PBEsol run on Mo4GaS8 (F-43m) finished: cell volume per atom = 17 Å³ per atom; vs measured: volume = 17.77 Å³/atom (diffraction)
PBE run on BiVO4 (P4/nbm), (100) surface, 11.2 Å film finished: EA = 5.5 eV